Calculated properties

r²SCAN, at 300 K with vibrations run on Cu3Sn in P63/mmc finished: equilibrium volume at 300 K (r2SCAN + phonons) = 14.30 A^3/atom; vs experimental value: Cu3Sn (Cmcm): volume = 14.28 Å³/atom (293 K, diffraction)
r2SCAN meta-GGA run on Pm2GeO5 in P21/c finished: formation energy per atom = -3.10 eV atom⁻¹
r2SCAN meta-GGA run on DyCu2P2 in P-3m1, #164 finished: bulk modulus = 113 GPa
r2SCAN meta-GGA run on GaZr6N4 in Cmcm finished: minimum eigenvalue of the electron-phonon resistivity tensor ρ_e-ph at 300 K = 40.48 uOhm cm
r²SCAN+rVV10, from the optical spectrum run on Pr4BiPdTe3 in R3m, #160 finished: Drude plasma frequency = 4.21 eV
r²SCAN+U run on VB2O4 in Pbcn, #60 finished: largest atomic magnetic moment = 2.27 μ_B, μ_0M = 0.00 T, energy by which FM order is favored over the best competing order = -7 meV per magnetic atom
r2SCAN meta-GGA run on beryllium silicon nitride in P-4m2, #115 finished: bulk modulus = 247 GPa
r2SCAN meta-GGA run on Cu2BeGeSe4 in I-42m, #121 finished: cell volume per atom = 20.3 A^3/atom
HSE06 hybrid DFT run on BeS2 in P-421m, #113 finished: calculated energy gap = 3.52 eV
r2SCAN meta-GGA run on ThSiH2 in P3m1, #156 finished: elastic shear modulus = 45 GPa, Young's modulus of elasticity = 114 GPa
HSE06 hybrid DFT run on PbSnS2 in P21/m, #11 finished: calculated minimum direct energy gap = 1.54 eV
Boltzmann transport at a constant relaxation time (r²SCAN's bands fitted to HSE06's, with spin-orbit coupling) run on InGaTe2 in R3m, #160, temperature: 600, bands: hse06, doping: 19 finished: Seebeck coefficient at 600 K and a hole concentration of 10¹⁹ cm⁻³ in the constant relaxation time approximation = 235 μV/K, conductivity mass of holes (p = 10¹⁹ cm⁻³, T = 600 K) = 0.25 m_e, hole Fermi-surface complexity factor (carrier density 10¹⁹ cm⁻³, T = 600 K) = 1.3, p-type PF_max (600 K, τ = 10 fs) = 7.6 μW/(cm K²), p-type PF_max (best axis, 600 K, τ = 10 fs) = 15.1 μW/(cm K²), peak σS² along the most favourable axis relative to σS² along the least favourable axis at equal p-type doping (600 K) = 4.0